Calculated properties

According to PET-MAD-S 1.6 (machine-learned potential), MoTiGe₂Si₂ (F222) has a shear modulus (Hill average) of 122.3 GPa, a Young's modulus (Hill average) of 291.4 GPa, a Poisson's ratio (Hill average) of 0.192, a longitudinal speed of sound in a polycrystal of 6.941 km/s, a transverse speed of sound in a polycrystal of 4.287 km/s and an elastic Debye temperature of 579.2 K.
At the PET-OMAD-S (machine-learned potential) level, zircon-type ScPO4 (I41/amd) shows a shear modulus (Hill average) of 83.61 GPa, a Young's modulus (Hill average) of 213.1 GPa, an elastic constant C11 of 274.3 GPa, an elastic constant C12 of 39.92 GPa, an elastic constant C13 of 113.9 GPa and an elastic constant C33 of 392.1 GPa.
According to PBEsol, CsCl (R-3m) has a shear modulus (Hill average) of 10.94 GPa, a Young's modulus (Hill average) of 27.48 GPa, a Poisson's ratio (Hill average) of 0.255, a longitudinal speed of sound in a polycrystal of 2.835 km/s, a transverse speed of sound in a polycrystal of 1.625 km/s and an elastic Debye temperature of 166.4 K. Experiment gives CsCl (CsCl structure, Pm-3m) a transverse speed of sound of 1.585 km/s (polycrystal, derived from elastic constants and density, VRH average). Experiment gives CsCl (CsCl type, Pm-3m) a longitudinal speed of sound of 2.82 km/s (286 K, Hill average from single-crystal constants, ultrasonic pulse). Experiment gives CsCl (Pm-3m) a shear modulus of 10.1 GPa (298 K, Hill average of single-crystal elastic constants, ultrasonic), a Poisson's ratio of 0.264 (isotropic value compiled from measured elastic data) and a Debye temperature of 168 K. Experiment gives CsCl (cubic, Pm-3m) a Young's modulus of 25 GPa (293 K, polycrystal average from single-crystal data).
According to PET-OMAD-S (machine-learned potential), K2HF (P4/mmm) has a shear modulus (Hill average) of 13.91 GPa, a Young's modulus (Hill average) of 34.07 GPa, a highest zone-centre vibration of the computed cell of 702.5 cm⁻¹, an energy of mixing from KF and KH in the Fm-3m structure of 6.196 meV/atom, a Poisson's ratio (Hill average) of 0.225 and a longitudinal speed of sound in a polycrystal of 4.376 km/s.
At the PET-OMAD-S (machine-learned potential) level, ilmenite-type magnesium metagermanate (under an applied pressure of 8 GPa) shows a shear modulus (Hill average) of 106.3 GPa, a Young's modulus (Hill average) of 272.8 GPa, an elastic constant C11 of 394.1 GPa, an elastic constant C12 of 163.5 GPa, an elastic constant C13 of 121.2 GPa and an elastic constant C33 of 310.4 GPa.
According to PET-OMat-S (machine-learned potential), HgZn₂Te₃ (I4̄m2) has a shear modulus (Hill average) of 18.41 GPa, a Young's modulus (Hill average) of 47.71 GPa, an elastic constant C11 of 67.92 GPa, an elastic constant C12 of 17.45 GPa, an elastic constant C13 of 31.66 GPa and an elastic constant C33 of 53.48 GPa.
At the PBEsol level, silicon carbide (P3m1) (-1.5% biaxial strain parallel to (0001)) shows a shear modulus (Hill average) of 170.7 GPa, a Young's modulus (Hill average) of 409.8 GPa, an elastic constant C11 of 521.0 GPa, an elastic constant C12 of 112.2 GPa and an elastic constant C13 of 64.95 GPa. Experimentally, unstrained SiC (hexagonal (α)) has a shear modulus of 192 GPa (ceramic, 293 K, high purity, hot-pressed powder). Experimentally, unstrained SiC (α, P63mc) has a Young's modulus of 400 GPa (ceramic, sintered).
According to PBEsol, antifluorite Na2S (Fm-3m) has a shear modulus (Hill average) of 18.32 GPa, a Young's modulus (Hill average) of 45.52 GPa, an elastic constant C11 of 55.27 GPa, an elastic constant C12 of 16.56 GPa, an elastic constant C44 of 17.65 GPa and a highest zone-centre vibration of the computed cell of 243.9 cm⁻¹. Experimentally, it has a C11 of 81.4 GPa (antifluorite), a C12 of 33.4 GPa (antifluorite) and a C44 of 21.3 GPa (antifluorite).
According to PBEsol, Cd₃HgS₄ (P4̄3m) has a shear modulus (Hill average) of 16.92 GPa, a Young's modulus (Hill average) of 46.50 GPa, a highest zone-centre vibration of the computed cell of 284.1 cm⁻¹, an energy of mixing from HgS and CdS in the F-43m structure of 2.205 meV/atom, a Poisson's ratio (Hill average) of 0.374 and a longitudinal speed of sound in a polycrystal of 3.900 km/s.
According to PBEsol, zinc selenide (+1% biaxial strain parallel to (111)) has a shear modulus (Hill average) of 28.68 GPa, a Young's modulus (Hill average) of 74.54 GPa, an energy relative to the unstrained cell of 1.335 meV/atom, a Poisson's ratio (Hill average) of 0.299 and a longitudinal speed of sound in a polycrystal of 4.348 km/s. Experimentally, unstrained ZnSe (F-43m) has a shear modulus of 28.5 GPa (polycrystal), a Young's modulus of 70.3 GPa (polycrystal, CVD), a Poisson's ratio of 0.28 (polycrystal, CVD) and a longitudinal speed of sound of 4.37 km/s.
At the PET-OMAD-S (machine-learned potential) level, Pb₂CdTe₃ (P3̄m1) shows a shear modulus (Hill average) of 16.97 GPa, a Young's modulus (Hill average) of 45.01 GPa, an elastic constant C11 of 63.74 GPa, an elastic constant C12 of 31.39 GPa, an elastic constant C13 of 35.26 GPa and an elastic constant C33 of 57.96 GPa.
According to PBEsol, Sn₃STe₂ (P3̄m1) has a shear modulus (Hill average) of 30.18 GPa, a Young's modulus (Hill average) of 75.64 GPa, an elastic constant C11 of 90.40 GPa, an elastic constant C12 of 26.62 GPa, an elastic constant C13 of 39.09 GPa and an elastic constant C33 of 69.94 GPa.
According to SevenNet-l3i5 (machine-learned potential), AgCuAl₃ (P3m1) has a shear modulus (Hill average) of 16.44 GPa, a Young's modulus (Hill average) of 46.31 GPa, an elastic constant C11 of 120.4 GPa, an elastic constant C12 of 80.80 GPa, an elastic constant C13 of 66.42 GPa and an elastic constant C33 of 100.9 GPa.
According to PBEsol, chalcopyrite zinc tin phosphide (I4̄2d) has a shear modulus (Hill average) of 40.68 GPa, a Young's modulus (Hill average) of 102.9 GPa, an elastic constant C11 of 108.1 GPa, an elastic constant C12 of 55.02 GPa and an elastic constant C13 of 54.83 GPa.
According to PBEsol, SnGe₃O₈ (Immm) has a shear modulus (Hill average) of 110.4 GPa, a Young's modulus (Hill average) of 282.6 GPa, a highest zone-centre vibration of the computed cell of 819.0 cm⁻¹, an energy of mixing from SnO2 and GeO2 in the P42/mnm structure of 38.41 meV/atom, a Poisson's ratio (Hill average) of 0.280 and a longitudinal speed of sound in a polycrystal of 7.549 km/s.
According to PBEsol, GaAl₂N₃ (I4̄m2) has a shear modulus (Hill average) of 114.3 GPa, a Young's modulus (Hill average) of 287.5 GPa, an elastic constant C11 of 390.5 GPa, an elastic constant C12 of 49.34 GPa and an elastic constant C13 of 155.5 GPa.
According to PBEsol, zinc-blende AlAs (F-43m) has a shear modulus (Hill average) of 39.39 GPa, a Young's modulus (Hill average) of 100.0 GPa, an elastic constant C11 of 107.8 GPa, an elastic constant C12 of 54.52 GPa, an elastic constant C44 of 51.23 GPa and a Poisson's ratio (Hill average) of 0.269. In experiments on it, the shear modulus is 42.4 GPa, the Young's modulus is 116 GPa, the C11 is 119.9 GPa (zincblende), the C12 is 57.5 GPa (zincblende), the C44 is 57.2 GPa (zinc blende, 300 K) and the Poisson's ratio is 0.3 (zincblende).
At the PBEsol level, AlSb (F-43m) (+4.5% biaxial strain in the (001) plane) shows a shear modulus (Hill average) of 27.59 GPa, a Young's modulus (Hill average) of 68.43 GPa, an energy relative to the unstrained cell of 27.30 meV/atom, a mean in-plane stress, positive in tension of 3.150 GPa and a Poisson's ratio (Hill average) of 0.240. When unstrained AlSb (F-43m) is measured, the Poisson's ratio is 0.268 (isotropic average of measured elastic constants). When unstrained AlSb (zincblende, F-43m) is measured, the shear modulus is 31.1 GPa (isotropic polycrystal average) and the Young's modulus is 79.4 GPa (isotropic polycrystal average).
According to PET-OMAD-S (machine-learned potential), 1T-palladium ditelluride has a shear modulus (Hill average) of 27.99 GPa, a Young's modulus (Hill average) of 74.77 GPa, an elastic constant C11 of 131.0 GPa, an elastic constant C12 of 52.87 GPa, an elastic constant C13 of 58.11 GPa and an elastic constant C33 of 91.03 GPa.
According to PBE, rocksalt rubidium hydride (Fm3̄m) has a shear modulus (Hill average) of 8.59 GPa, a Young's modulus (Hill average) of 20.62 GPa, an elastic constant C11 of 24.37 GPa, an elastic constant C12 of 5.04 GPa and an elastic constant C44 of 7.93 GPa.
At the PBEsol level, Ca₃BN₃ (P4/mmm) (-1.2% biaxial strain parallel to (001)) shows a shear modulus (Hill average) of 30.31 GPa, a Young's modulus (Hill average) of 82.10 GPa, an elastic constant C11 of 190.7 GPa, an elastic constant C12 of 50.47 GPa and an elastic constant C13 of 53.34 GPa.
According to PET-OMAD-S (machine-learned potential), B1 hafnium nitride (under an applied pressure of 12 GPa) has a shear modulus (Hill average) of 179.1 GPa, a Young's modulus (Hill average) of 448.5 GPa, an elastic constant C11 of 703.1 GPa, an elastic constant C12 of 100.1 GPa, an elastic constant C44 of 124.7 GPa and a Poisson's ratio (Hill average) of 0.252. When HfN (NaCl type, Fm-3m) at ambient pressure is measured, the Young's modulus is 464 GPa. When HfN (cubic, Fm-3m) at ambient pressure is measured, the shear modulus is 202 GPa and the Poisson's ratio is 0.25. When HfN (rock salt, Fm-3m) at ambient pressure is measured, the C11 is 679 GPa, the C12 is 119 GPa and the C44 is 150 GPa.
At the PET-OMAD-S (machine-learned potential) level, HfTiN₂ (P6̄m2) shows a shear modulus (Hill average) of 149.1 GPa, a Young's modulus (Hill average) of 371.2 GPa, an elastic constant C11 of 466.8 GPa, an elastic constant C12 of 153.8 GPa, an elastic constant C13 of 106.2 GPa and an elastic constant C33 of 520.2 GPa.
At the PET-OMAD-S (machine-learned potential) level, TaSiC2 (P-4m2) shows a shear modulus (Hill average) of 70.44 GPa, a Young's modulus (Hill average) of 189.5 GPa, an elastic constant C11 of 342.5 GPa, an elastic constant C12 of 104.7 GPa, an elastic constant C13 of 156.6 GPa and an elastic constant C33 of 315.2 GPa.
According to PET-OMAD-S (machine-learned potential), half-Heusler lithium zinc phosphide has a shear modulus (Hill average) of 54.07 GPa, a Young's modulus (Hill average) of 128.3 GPa, an elastic constant C11 of 130.5 GPa, an elastic constant C12 of 36.93 GPa, an elastic constant C44 of 59.55 GPa and a Poisson's ratio (Hill average) of 0.186.
According to PET-OMAD-S (machine-learned potential), rock-salt LiCl (Fm-3m) (at 7.5 GPa) has a shear modulus (Hill average) of 32.40 GPa, a Young's modulus (Hill average) of 83.76 GPa, an elastic constant C11 of 126.2 GPa, an elastic constant C12 of 37.89 GPa, an elastic constant C44 of 26.28 GPa and a Poisson's ratio (Hill average) of 0.293. In the lab, LiCl (Fm-3m) at ambient pressure shows a C11 of 49.4 GPa (single crystal, 300 K), a C12 of 23.1 GPa (single crystal, 295 K) and a Poisson's ratio of 0.244 (single crystal, 300 K). In the lab, LiCl (NaCl structure, Fm-3m) at ambient pressure shows a Young's modulus of 47.97 GPa (polycrystal, 298 K, Voigt-Reuss-Hill average of single-crystal constants, from single-crystal elastic constants). In the lab, LiCl (rock salt, Fm-3m) at ambient pressure shows a shear modulus of 19.23 GPa (295 K, Hill average of single-crystal constants, ultrasonic pulse) and a C44 of 24.9 GPa (single crystal).
At the PBEsol level, Na2BrF (P4/mmm) shows a shear modulus (Hill average) of 15.78 GPa, a Young's modulus (Hill average) of 39.65 GPa, a highest zone-centre vibration of the computed cell of 271.4 cm⁻¹, a Poisson's ratio (Hill average) of 0.256, a longitudinal speed of sound in a polycrystal of 4.057 km/s and a transverse speed of sound in a polycrystal of 2.323 km/s.
According to EAM (force field), TaMo₂ (I4/mmm) has a shear modulus (Hill average) of 100.1 GPa, a Young's modulus (Hill average) of 263.4 GPa, an elastic constant C11 of 360.6 GPa, an elastic constant C12 of 176.8 GPa, an elastic constant C13 of 174.3 GPa and an elastic constant C33 of 371.0 GPa.
According to PET-OMAD-S (machine-learned potential), TaW₇ (Im3̄m) has a shear modulus (Hill average) of 111.8 GPa, a Young's modulus (Hill average) of 296.0 GPa, an elastic constant C11 of 420.6 GPa, an elastic constant C12 of 209.3 GPa, an elastic constant C44 of 116.2 GPa and a highest zone-centre vibration of the computed cell of 214.4 cm⁻¹.
At the SevenNet-0 (machine-learned potential) level, AlN (F-43m) shows a shear modulus (Hill average) of 97.30 GPa, a Young's modulus (Hill average) of 251.4 GPa, an elastic constant C11 of 268.8 GPa, an elastic constant C12 of 168.0 GPa, an elastic constant C44 of 150.8 GPa and a Poisson's ratio (Hill average) of 0.292. In the lab, AlN (P63mc) shows a shear modulus of 127 GPa (ceramic, hot pressed, 1% porosity) and a Poisson's ratio of 0.234 (ceramic, sample density 3.254 g/cm3). In the lab, AlN (wurtzite, P63mc) shows a Young's modulus of 300 GPa (ceramic).
At the SevenNet-0 (machine-learned potential) level, HfTaVC₂ (R3m) shows a shear modulus (Hill average) of 68.97 GPa, a Young's modulus (Hill average) of 188.7 GPa, an elastic constant C11 of 349.5 GPa, an elastic constant C12 of 166.3 GPa, an elastic constant C13 of 197.6 GPa and an elastic constant C33 of 316.8 GPa.
At the PBEsol level, ScGaAl₂N₄ (P4̄2m) (+2.4% biaxial strain parallel to (001)) shows a shear modulus (Hill average) of 74.57 GPa, a Young's modulus (Hill average) of 195.0 GPa, an elastic constant C11 of 249.1 GPa, an elastic constant C12 of 121.0 GPa and an elastic constant C13 of 146.5 GPa.